{"formula": "monoclinic ordered In0.75Al0.25N", "sg": "C2/m, no. 12", "case": "+2% uniaxial strain along [010], other dimensions held", "xc": "PBE", "mean nearest-neighbor separation [angstrom]": 2.208, "smallest first-neighbour distance of indium [angstrom]": 2.272, "d_max from In to its first coordination shell [angstrom]": 2.466}
{"formula": "trigonal LaLi3PSb", "sg": "P3m1, no. 156", "xc": "LDA", "average electron effective mass [m₀]": 0.36}
{"formula": "rhombohedral BaTiO3", "sg": "R3m", "xc": "HSE06", "calculated energy gap [eV]": 4.0, "experimental value": "BaTiO3 (P4mm): band gap = 3.3 eV (n-type)"}
{"formula": "InGa5Al2Sb8", "sg": "Cm", "xc": "rSCAN", "remark": "doubtful: it includes the strain energy of another functional's geometry", "enthalpy of formation [eV/atom]": -0.2}
{"formula": "orthorhombic tantala (Ta2O5)", "sg": "Cmmm, no. 65", "case": "+1.6% biaxial strain in the (001) plane", "xc": "PBEsol", "d_max from Ta to its first coordination shell [angstrom]": 2.232, "(001) out-of-plane strain [%]": -0.171}
{"formula": "Au3AgCu4Sn4", "sg": "Amm2", "xc": "PBEsol", "DOS within ~0.4 eV of E_F [states/eV per atom]": 0.317}
{"formula": "monoclinic Al6ZnSiN8", "sg": "Pm, no. 6", "xc": "PBE", "remark": "without LO-TO splitting", "top zone-centre optical mode [cm^-1]": 849}
{"formula": "ScInGa2O6", "sg": "R3", "xc": "PBEsol", "atomic volume [A^3/atom]": 11}
{"formula": "PtHfS2Te2", "case": "two-dimensional structure, +3% uniaxial strain in its plane, at right angles to a shortest lattice vector", "xc": "PBEsol", "remark": "doubtful", "DOS within ~0.2 eV of E_F [states/eV per atom]": 0.233}
{"formula": "monoclinic ordered VGe0.25Si1.75", "sg": "C2, no. 5", "xc": "LDA", "DOS within ~0.4 eV of E_F [states/eV per atom]": 0.507}
{"formula": "rhombohedral Li-In compound LiIn", "sg": "R-3m, no. 166", "xc": "rSCAN", "DOS within ~0.2 eV of E_F [states/eV per atom]": 0.450}
{"formula": "cubic rubidium hexabromostannate", "case": "on the lattice of K2SnBr6", "xc": "PBEsol", "modulus of rigidity (Hill average) [GPa]": 7.57, "polycrystalline Young's modulus (Hill) [GPa]": 19.55, "elastic constant C11 [GPa]": 22.22, "elastic constant C12 [GPa]": 12.36, "elastic constant C44 [GPa]": 10.09, "experimental value": "unstrained Rb2SnBr6 (Fm-3m): C11 = 19 GPa (Brillouin scattering / ultrasonics), C12 = 10.4 GPa (Brillouin scattering / ultrasonics), C44 = 8.4 GPa (Brillouin scattering / ultrasonics)"}